Calculated properties

Within GGA-PBEsol, NiAs-type chromium monoantimonide (spins alternating (0001) planes) is found to have a mean atomic volume of 19.2 Å³ per atom. Experiment gives CrSb (P63/mmc) a volume of 19.88 Å³/atom (diffraction).
Within GGA-PBEsol, Mn3Ni3Sn2 (#38) is found to have a mean atomic volume of 13.1 Å³ per atom.
Within PET-OMat-S+D3(BJ) (machine-learned potential), Bi4NO4Br (#12) (-4.5% uniaxial strain along [010]) is found to have a mean atomic volume of 17.7 Å³ per atom.
Within rev-vdW-DF2, HfSiC2 (R3m) (-2% biaxial strain in the (0001) plane) is found to have a mean atomic volume of 12.8 Å³ per atom.
Within PBE+D3(BJ), AlB5As6 (#38) is found to have a mean atomic volume of 18.8 Å³ per atom.
Co4GeSi3 (P21) (at 2.5 GPa) was studied in r²SCAN, where its mean atomic volume equals 10.8 Å³ per atom.
monoclinic nickel(II) tungstate (no spin) was studied in r²SCAN, where its mean atomic volume equals 10.3 Å³ per atom. As measured, NiWO4 (P2/c) has a volume of 10.65 Å³/atom (diffraction).
Within GGA-PBEsol, MnPdCo2Ni4 (#25) is found to have a mean atomic volume of 11.1 Å³ per atom.
Within WC, CaSrTi2O6 (#99) is found to have a mean atomic volume of 11.7 Å³ per atom.
Within rev-vdW-DF2, SnBrI (P3m1) is found to have a mean atomic volume of 37.2 Å³ per atom.
Ti2TaNb2N5 (C2/m) (+1% biaxial strain in the (010) plane) was studied in SevenNet-l3i5 (machine-learned potential), where its mean atomic volume equals 10.5 Å³ per atom.
Within PBE+D3(BJ), In5NP3As (#1) (Cm order) is found to have a mean atomic volume of 24.0 Å³ per atom.
Mo4S5Se3 (#156) (-1% biaxial strain in the (0001) plane) was studied in rev-vdW-DF2, where its mean atomic volume equals 18.5 Å³ per atom.
HgCdSTe (#156) was studied in DFT-LDA, where its mean atomic volume equals 28.2 Å³ per atom.
MgS3 (#25) was studied in GGA-PBE (remark: doubtful: the k-mesh, or the interpolation on it, may be too coarse), where its mean atomic volume equals 18.9 Å³ per atom.
WNbS2Se2 (#156) (-3% biaxial strain in the (0001) plane) was studied in GFN1-xTB (tight binding), where its mean atomic volume equals 16.7 Å³ per atom.